Calculated properties

[PBE0] (010) TiGeO4 surface (space group Cmmm, orthorhombic), 9.6 Å thick: VBM depth below vacuum = 9.0 eV
[r2SCAN meta-GGA] (001) ordered Hf0.5Ti0.5O2 surface (space group C2/m, monoclinic), 12.9 Å thick: VBM depth below vacuum = 7.0 eV
[GGA-PBEsol] emplectite (CuBiS2), (100) face, 12.3 Å thick: VBM depth below vacuum = 4.5 eV
[GGA-PBE] (11-20) InAlPSb surface (space group P3m1, trigonal), 6.4 Å thick: VBM depth below vacuum = 4.9 eV
[GGA-PBE] ordered W0.5Mo0.5S2 (space group C2/m, monoclinic), free-standing 2D crystal, 1 layer thick: VBM depth below vacuum = 5.7 eV
[HSE06@PBE] BN (space group Fmm2), sheet, 2 layers: VBM depth below vacuum = 6.6 eV
[DFT-LDA] (10-10) wurtzite AlN surface (space group P63mc, hexagonal), 13.5 Å thick: VBM depth below vacuum = 5.9 eV; vs expt.: AlN (P63mc): ionisation energy 9.5 eV (air-exposed epitaxial film, unchanged after sputter and anneal, synchrotron ARUPS)
[TPSS] rutile GeO2 (space group P42/mnm), (100) surface, 8.8 Å film: VBM depth below vacuum = 8.5 eV
[DFT-LDA] ZrSSe (space group P3m1, trigonal), free-standing 2D crystal, 3L (remark: doubtful): VBM depth below vacuum = 6.0 eV
[GGA-PBE] (001) rock-salt RbBr surface, 17.0 Å thick: VBM depth below vacuum = 5.8 eV
[GGA-PBEsol] HfSn2S3Se3, sheet (remark: doubtful): VBM depth below vacuum = 6.1 eV
[GGA-PBE] ordered PtSe1.5S0.5, free-standing 2D crystal: VBM depth below vacuum = 5.9 eV
[GGA-PBEsol] RbBSe3 (space group P21/c), (001) surface, 11.9 Å film: VBM depth below vacuum = 4.7 eV
[GGA-PBE] SrSnSe2 (space group R-3m), (11-20) surface, 6.6 Å film: VBM depth below vacuum = 3.6 eV
[HSE06 hybrid DFT] ScInN2 (space group P4/mmm), (110) surface, 11.5 Å film (remark: doubtful: the step to a band edge, which was taken from another method's bands, may not hold here): VBM depth below vacuum = 4.2 eV
[rVV10] (010) ordered Al0.5Ga0.5As surface (space group Cm, monoclinic), 17.9 Å thick: VBM depth below vacuum = 5.1 eV
[GGA-PBE] AlP, (110) film, about 8 Å thick, with N for the outermost P: VBM depth below vacuum = 5.0 eV
[GGA-PBE] KTiS2 (space group R-3m), (11-20) surface, 5.5 Å film: VBM depth below vacuum = 3.1 eV
[HSE06@PBE] (110) Li4NH surface (space group I41/a, tetragonal), 3.4 Å thick: VBM depth below vacuum = 3.6 eV
[PBE0@PBE] (11-20) ZnSiN2 surface (space group R3m, rhombohedral), 4.6 Å thick: VBM depth below vacuum = 7.0 eV
[HSE06@PBE] WSSe (space group Cm, monoclinic), free-standing 2D crystal, 1 layer thick: VBM depth below vacuum = 5.5 eV
[r2SCAN meta-GGA] (110) rock-salt MgO surface, 9.0 Å thick: VBM depth below vacuum = 4.9 eV; vs expt.: MgO (Fm-3m): ionisation energy 9.1 eV (UPS)
[PBE+D3(BJ)] 3R-WS2 (space group R3m), sheet, 3 layers (remark: doubtful): VBM depth below vacuum = 5.0 eV; vs expt.: WS2 (R3m): ionisation energy 5.74 eV (film, 1 layer)
[SCAN] CdCl2 (space group R-3m, rhombohedral), free-standing 2D crystal, 3L: VBM depth below vacuum = 8.4 eV